Q: What does GGA-PBE give for Ba2 Bi1 O6 Ta1 (R-3) (under uniaxial strain of +2% in the [1-100] direction) (remark: doubtful: the cells may differ in a second way, such as a distortion that only some of them made, so their differences needn't come from the stated change)?
A: The cell volume per atom is 16.2 A^3/atom.

Measurements on AlAs (F-43m) find a volume of 22.67 Å³/atom (diffraction).
Task: estimate the DFT-LDA result for NiAs-type AlAs (P63/mmc).
Answer: cell volume per atom 17.6 A^3/atom